Calculated properties

Task: estimate the r2SCAN+SOC result for Ag5Cu2 (space group I4/mmm).
Answer: DOS within ~0.2 eV of EF 0.273 states/eV per atom

Q: What does r²SCAN give for A15 AuV₃ ([001] axis strained uniaxially by -1%)?
A: The mean atomic volume is 14.1 Å^3/atom.
When unstrained AuV3 (Pm-3m) is measured, the volume is 15.57 Å³/atom (diffraction).

Q: What does r²SCAN give for tetragonal Ru₃WCu₂Ti₂ (space group #99)?
A: The formation enthalpy is -0.11 eV per atom.

Task: estimate the r2SCAN+D3(BJ) result for monoclinic ordered Cu₂Hf₀.₅Zr₀.₅Se₃ (space group #6).
Answer: mean atomic volume 21.3 Å^3/atom

Q: What does PBEsol+SOC give for WAu4 (space group I4/mmm)?
A: The mean atomic volume is 16.5 Å^3/atom.

Q: What does LDA+U give for magnesium oxide?
A: The bulk modulus is 176 GPa.
Experiment gives it a bulk modulus of 159.9 GPa.

Q: What does GGA-PBEsol give for Cs3RhClF5 (space group Cm)?
A: The εs is 6.4.

Task: estimate the PBE+U result for triclinic MnK₃Si₂O₇ (space group #2).
Answer: formation enthalpy -2.60 eV per atom

Task: estimate the SevenNet-0 (machine-learned potential) result for SrIrNi (space group Imma).
Answer: G_Hill 28.22 GPa, Hill-averaged Young's modulus 77.14 GPa, VRH Poisson's ratio 0.367, vL (polycrystal) 3.618 km s⁻¹, polycrystalline shear wave velocity 1.660 km s⁻¹ and elastic Debye temperature θD 211.4 K

Q: What does PET-MAD-S 1.6 (machine-learned potential) give for orthorhombic Al₃Zn₃Hf₂ (space group #47)?
A: The G_Hill is 71.64 GPa, the Hill-averaged Young's modulus is 173.0 GPa, the VRH Poisson's ratio is 0.208, the vL (polycrystal) is 4.884 km s⁻¹, the polycrystalline shear wave velocity is 2.966 km s⁻¹ and the elastic Debye temperature θD is 385.9 K.

Task: estimate the rigid-ion Morse (force field) result for monoclinic Ti₃Sr₂O₈ (space group #12) (remark: without LO-TO splitting).
Answer: highest-frequency Γ mode without LO–TO splitting 791 cm^-1

Task: estimate the LDA (VWN) result for rhombohedral Ga₂Au₂LaMg₂ (space group #166).
Answer: DOS within ~0.2 eV of EF 0.716 states/eV per atom